HfVTi2N4 (Pmm2, no. 25) | r2SCAN+D3(BJ)+SOC | cell volume per atom 9.7 Å³/atom
BaCaIn2Al2Te8 (P422), -2% biaxial strain in the (001) plane | PBEsol | cell volume per atom 32.8 Å³/atom
GeO2 (Fm-3m, no. 225) | LDA | cell volume per atom 8.8 Å³/atom [experiment: GeO2 (P42/mnm): volume = 9.26 Å³/atom (diffraction)]
GaSi3C3N (Pm, no. 6) | r2SCAN | cell volume per atom 10.5 Å³/atom
MoC (Cmcm), at 4 GPa | LDA | cell volume per atom 10.3 Å³/atom
Sn2STe (Cm, no. 8) | PBEsol | cell volume per atom 27.1 Å³/atom
Cd2SSe (P-4m2, no. 115) | r2SCAN | cell volume per atom 27.1 Å³/atom
VSe4 (P4/mcc, no. 124) | r2SCAN | cell volume per atom 21.3 Å³/atom
SnGeN2 (I-42d) | BEEF-vdW | cell volume per atom 15.0 Å³/atom
Ti6AgAl (P-6m2) | PET-OMat-S (machine-learned potential) | cell volume per atom 17.0 Å³/atom
Sc3In3GaN7 (R3m, no. 160), biaxial ε∥ = +0.5%, (0001) plane | PET-OMat-S (machine-learned potential) | cell volume per atom 12.0 Å³/atom
Sn3Pb2Si3 (Amm2, no. 38), P = 3 GPa | r2SCAN | cell volume per atom 28.8 Å³/atom